PBEsol run on SnSi5Ge6 (C2), +3% uniaxial strain along [010] finished: atomic volume = 22.8 A^3/atom
PBEsol run on NbTaZrN3 (Amm2), uniaxially strained by -1.5% along [100] finished: atomic volume = 10.8 A^3/atom
MACE-MPA-0 (machine-learned potential) run on Cu5In3O4 (C2) finished: atomic volume = 16.4 A^3/atom
PET-OMat-S (machine-learned potential) run on ordered AlP0.4As0.6 (R3m), biaxially strained by -0.5% in the (0001) plane finished: atomic volume = 22.3 A^3/atom
r2SCAN+rVV10 run on MoWS2Se2 (P-6m2) finished: atomic volume = 19.3 A^3/atom
MACE-MPA-0 (machine-learned potential) run on Sb2AlP2As (I-4m2) finished: atomic volume = 27.1 A^3/atom
PET-OMAD-S+D3(BJ) (machine-learned potential) run on NaAgGa2S4 (C2/m), at 1 GPa finished: atomic volume = 17.0 A^3/atom
GFN1-xTB (tight binding) run on GaIn2N3 (Cm), uniaxially strained by -2.4% along [001] finished: atomic volume = 15.6 A^3/atom
PBE run on Fe6LuGe6 (P6/mmm) finished: atomic volume = 13.9 A^3/atom
WC run on Ba4HfSnO8 (C2/m) finished: atomic volume = 16.4 A^3/atom
PBE run on ordered Ga0.5Al0.5N (R-3m), at p = 3 GPa finished: atomic volume = 9.0 A^3/atom
r2SCAN run on RuBiO3 (R3c) finished: atomic volume = 12.1 A^3/atom
MACE-MPA-0 (machine-learned potential) run on Nb2ScKO6 (I-42m) finished: atomic volume = 12.5 A^3/atom
PBE run on westerveldite (FeAs) finished: atomic volume = 13.9 A^3/atom [measured: volume = 13.82 Å³/atom (diffraction)]
MACE-MPA-0 (machine-learned potential) run on Pt2Si3 (P63/mmc) finished: atomic volume = 16.0 A^3/atom
PET-OMat-S (machine-learned potential) run on MnFeAs (P4/nmm), +3% uniaxial strain along [110] finished: atomic volume = 13.9 A^3/atom [measured: unstrained MnFeAs (P4/nmm): volume = 14.00 Å³/atom (diffraction)]